Simulation summary

formula, symmetry, system, lab value, method, result
filled skutterudite CeRu₄Sb₁₂, -, (100) surface, -, DFT-r2SCAN, surface energy σ 0.93 J/m²
Sr3In2P4, Pnnm, interstitial H, -, "r²SCAN+rVV10, against HSE06's band edges", "deepest defect transition level, from the nearer of the VBM and CBM 0.29 eV; defect donor level below the conduction band edge 0.29 eV; acceptor level position above E_v 1.04 eV; H⁺ interstitial formation energy at the valence band edge 0.37 eV"
Zr5Ti7O24, Pc, -, -, evGW0 from r²SCAN, minimum direct band gap (evGW0) 5.46 eV
BiIn₃Te₄ (bismuth indium telluride), No. 139, -, -, r²SCAN+rVV10, calculated band gap 0.00 eV
ThPdSi (thorium palladium silicide), No. 186, (101̄2) surface, -, DFT-r2SCAN, surface energy σ 1.34 J/m²
Ag₂HfBr₆ (silver hafnium bromide), No. 148, (112̄9) surface, -, r²SCAN+D4, surface energy σ 0.19 J/m²
Hf₂CP, No. 194, -, -, DFT-r2SCAN, magnetic moment 0.00 μ_B/atom
Hf₄BN₃, No. 166, (011̄8) surface, -, r²SCAN+rVV10, surface energy σ 1.89 J/m²
Ga₂SnO₄ (gallium tin oxide), No. 40, bromine interstitial, -, "the study of a defect (r²SCAN, against HSE06's band edges)", ΔH_f of the defect at E_F = E_VBM + E_g/2 in its most favorable growth limit 1.83 eV; interstitial E_f at E_F = E_g/2 (elemental chemical potential) 0.59 eV
Sr₄Al₂O₆(O₂), No. 14, -, -, DFT-r2SCAN, calculated band gap 3.36 eV
FeVMoO₇ (iron vanadium molybdenum oxide), No. 2, transition: Néel, Néel temperature 10.8 K, "HSE06 fit to orders, Monte Carlo", "T_N (HSE06, fit to magnetic configurations) 3 K"
InV3O9, C2/c, -, -, DFT-HSE06, "HSE06 Fermi surface complexity factor for electrons 1.4; HSE06 electron effective mass along the lightest direction 2.59 m_0; maximum eigenvalue of the electron effective mass tensor at the HSE06 level 6.72 m_0; min[E_CB2(k) − E_CB1(k)] for k near the CBM (HSE06) 0.12 eV; assured HSE06 conduction-band complexity factor 1.4; assured m*_DOS,e (HSE06) 4.56 m_0"
Zn₈Ga₁₅BO₃₂, No. 166, -, -, r²SCANh, calculated band gap 4.18 eV
Cu2Al2Se3S, C2, interstitial H, -, "the study of a defect (r²SCAN, against HSE06's band edges)", ΔH_f of the defect at E_F = E_VBM + E_g/2 in its most favorable growth limit 1.73 eV
Pd₄SnSb (palladium tin antimonide), No. 62, (111) surface, -, DFT-r2SCAN, workfunction 4.56 eV
Zr₄AlN₂ (zirconium aluminum nitride), No. 194, (101̄3) surface, -, DFT-r2SCAN, workfunction 3.79 eV